Simulation summary

Crystal & Space group & System & Theory & Remark & Result & lab value \\
\hline
ScYAlN3 & P3m1 & on the lattice of ScInAlN3 & PBEsol & - & isotropic shear modulus μ (Hill approximation) 148.5 GPa; Hill Young's modulus E$_H$ 371.2 GPa; elastic modulus C$_{11}$ 436.1 GPa; elastic modulus C$_{12}$ 159.0 GPa; elastic modulus C$_{13}$ 136.5 GPa; elastic modulus C$_{33}$ 488.1 GPa & - \\
ordered LiBa$_{0.5}$Sr$_{0.5}$H$_3$ & P4/mmm, #123 & - & PBEsol & - & average volume per atom 11.5 Å³/atom & - \\
InLu$_3$O$_6$ & Pm, #6 & - & HSE06@PBE & - & theoretical bandgap 3.99 eV & - \\
AgCuNiSn & Pmm2, #25 & - & r²SCAN & - & mean density of states in a window of roughly ±0.2 eV centred on E$_F$ 0.388 states/eV per atom & - \\
CdSnO$_2$ & I4mm, #107 & - & PBEsol & - & average volume per atom 18.0 Å³/atom & - \\
LiMn$_{11}$O$_{17}$ & R3m, #160 & - & PBE+U & - & unit cell dimension a 6.041 angstrom; lattice constant c 37.18 angstrom & - \\
PtNiSi2 & Pmn21 & -1.6% biaxial strain in the (001) plane & LDA & - & unit cell dimension a 3.430 angstrom; cell parameter along the b axis 5.233 angstrom; lattice constant c 5.825 angstrom; mass per unit volume 9.845 g cm⁻³; mean NN distance 2.325 angstrom; distance from silicon to the closest atom in its first coordination shell 2.319 angstrom & - \\
KO$_3$Cl & Pnma, #62 & under +6.75% shear between [001] and [100] & HSE06@PBE & doubtful: the step to a band edge, which was taken from another method's bands, may not hold here & theoretical direct band gap 7.396 eV & unstrained KO3Cl (P21/m): band gap 8.0 eV (reflection and photoemission yield spectra) \\
ordered TaW$_{0.5}$Mo$_{0.5}$S$_4$ & Cm, #8 & biaxially strained by +1.6% in the (001) plane & rev-vdW-DF2 & - & mean density of states in a window of roughly ±0.4 eV centred on E$_F$ 0.393 states/eV per atom & - \\
Al4SiO8 & C2/m & at 1.5 GPa & mBJ & doubtful & direction-averaged hole mass m$_h$ (harmonic mean) 5.911 mₑ & - \\
CaF$_2$ & Pmc2$_1$, #26 & - & LDA & doubtful: it includes the strain energy of another functional's geometry & energy difference ΔE with respect to the Pnma phase 177.8 meV atom⁻¹ & - \\
Ge2N2O & I4/mmm & at 4.5 GPa & PBEsol & - & average volume per atom 12.9 Å³/atom & Ge2N2O (Cmc21) at ambient pressure: volume 13.68 Å³/atom (diffraction) \\
cubic diamond (C) & - & biaxially strained by -1.5% in the (001) plane & PBE & - & mass per unit volume 3.591 g cm⁻³; mean NN distance 1.534 angstrom; distance from carbon to the closest atom in its first coordination shell 1.534 angstrom; largest C–ligand distance in the first coordination shell 1.534 angstrom; strain component in the direction normal to (001) 0.365 % & unstrained C (diamond, Fd-3m): density 3.515 g/cm³ (293 K) \\
CaMgMnO4 & Fmm2 & - & SevenNet-0 (machine-learned potential) & - & average volume per atom 11.4 Å³/atom & - \\
zincblende CdS & - & biaxially strained by -0.5% in the (001) plane & LDA & - & average volume per atom 23.8 Å³/atom & unstrained CdS (F-43m): volume 24.81 Å³/atom (diffraction) \\
MoReSe$_4$ & P$\bar{6}$m2, #187 & fixed MoReS$_4$ cell & LDA & - & electronic DOS g(E$_F$) 0.450 states/eV per atom & - \\